Within MS-PBEl, Cu6Ni5(001) surface in No. 12 (10.7 Å slab) is found to have a calculated bandgap of 0.00 eV. Zr2Sc2O7(110) surface in No. 12 (15.8 Å slab) was studied in r2SCAN+rVV10 (remark: doubtful: it includes the strain energy of another functional's geometry), where its surface energy σ equals 0.95 J/m^2. Within PET-OMat-S (machine-learned potential), a neutral Cu vacancy in HfIrCu4 in F-43m (24-atom cell, from the pure elements) is found to have a defect formation enthalpy ΔHf of 1.07 eV. Within HSE06 hybrid DFT, SnAl4GeTe2 in No. 82 is found to have a calculated bandgap of 1.53 eV. Within HSE12s, the (010) surface of CaZnAs in C2/m (8.4 Å film) is found to have a calculated minimum direct band gap of 1.126 eV. Within r2SCAN+rVV10, Pd at the Co position in AlCoMn2 in No. 216 (site fraction 1/8) (remark: doubtful: the run may have ended in a false, metastable or unconverged electronic or spin state) is found to have a ΔE_sub of -0.69 eV. Within PET-OMat-S (machine-learned potential), Al4Co3 in No. 166 is found to have a formation energy of -0.49 eV atom⁻¹. Within r2SCAN meta-GGA, IrTaHf2 in No. 123 is found to have a formation energy of -0.50 eV atom⁻¹. A (010) slab of Ga2IrO6 (ca. 10 Å thick, in the ordered crystal's own setting, outermost O sites occupied by Se) was studied in HSE06 hybrid DFT, where its net magnetic moment μ equals 0.08 Bohr magnetons per atom. Al2Ge2O7 in No. 227 was studied in MACE-MPA-0 (machine-learned potential), where its incompressibility equals 217 GPa. Mn in No. 223 was studied in HSE06 hybrid DFT, where its calculated bandgap equals 0.00 eV. When Mn (P4132) is measured, the band gap is 0 eV (a metal, no gap). Within DFT-LDA, CsSbF4(100) surface in No. 5 (15.1 Å slab) is found to have a surface energy σ of 0.21 J/m^2. Pt2Fe(110) surface in No. 139 (9.6 Å slab) was studied in r2SCAN meta-GGA, where its workfunction equals 5.06 eV. Within HSE12s, the (11-20) surface of Co3Zn in P-6m2 (5.0 Å film) (remark: doubtful: the cells may be in different spin or electronic states, so their differences needn't come from the stated change) is found to have a N(E) within ~0.2 eV of EF of 0.314 states/eV per atom, a spin polarization around the Fermi energy of -9.86 % and a highest spin moment of any atom of 2.360 μB. Within GGA-PBEsol, Zn2Sn2PBi3 in No. 5 is found to have an average bond length from Bi to its 4 closest atoms of 2.818 angstrom. A neutral Te-on-Sb antisite in Na2AcSbTe4 in P2/m (32-atom cell, from the pure elements) was studied in r2SCAN+SOC (remark: doubtful: it includes the strain energy of another functional's geometry), where its defect formation enthalpy ΔHf equals 1.28 eV. A neutral Zr vacancy defect in GaTi3Zr3Sb2 in No. 189 (27-atom simulation cell, with respect to the elemental phases) was studied in GGA-PBEsol, where its defect formation enthalpy ΔHf equals 3.32 eV. Within HSE06 hybrid DFT, Li at the Ga position in Ga2ScLa in No. 123 (doped with 5% lithium) is found to have a N(E) within ~0.4 eV of EF of 0.460 states/eV per atom. H at the O position in wurtzite BeO (site fraction 1/36) was studied in TASK, where its total spin moment ms of the cell equals 0.997 μB and its highest spin moment of any atom equals 0.137 μB. Within HSE06 hybrid DFT, Al at the Sn position in SnGa5Ba5 in No. 187 (site fraction 1/4) is found to have a ΔE_sub of 1.90 eV. The (110) surface of Mg4MnPd5 in P4/mmm (4.3 Å film) was studied in HSE06 hybrid DFT (remark: not the ground state), where its net magnetic moment μ equals 0.49 Bohr magnetons per atom. Within DFT-LDA, L12 NiFe3 is found to have a N(E) within ~0.4 eV of EF of 1.379 states/eV per atom, a spin polarization around the Fermi energy of -11.83 % and a highest spin moment of any atom of 2.351 μB. Si at the Sn position (next to 4 Ge) in SnGe in No. 166 (site fraction 1/16) was studied in rev-vdW-DF2, where its ΔE_sub equals 0.29 eV. SnCo4Hf8Sb3 in No. 8 was studied in GGA-PBEsol, where its N(E) within ~0.4 eV of EF equals 0.728 states/eV per atom and its mixing energy relative to Hf2CoSn and Hf2CoSb in the P21/m structure equals 0.775 meV per atom. Ca at the Mg position (next to 10 Mg and 2 Ni) in NiMg5 in No. 189 (site fraction 1/30) was studied in vdW-DF, where its N(E) within ~0.4 eV of EF equals 0.444 states/eV per atom. Within HSE06 hybrid DFT, ScYO4(010) surface in No. 8 (8.9 Å slab) is found to have an ionisation energy of 5.07 eV. Nb2MgC in No. 8 was studied in DFT-LDA (remark: doubtful: the average over energy may be far from the value at the Fermi level itself, and can even change the other way), where its N(E) within ~0.4 eV of EF equals 0.635 states/eV per atom. An ultrathin sheet of AlScCl6 in No. 146 (1-layer) was studied in r2SCAN+D3(BJ), where its ionisation energy equals 8.39 eV. Within DFT-LDA, Ir4RhAl5 in P4/mmm is found to have a calculated bandgap of 0.00 eV. CaSrBa2P2O in No. 71 was studied in HSE06 hybrid DFT, where its mean atomic volume equals 27.1 A^3/atom. Al6Ni in No. 148 was studied in r2SCAN+rVV10, where its mean atomic volume equals 14.7 A^3/atom. Within SevenNet-l3i5 (machine-learned potential), Nb3W3Ga2 in R32 is found to have an incompressibility of 200 GPa.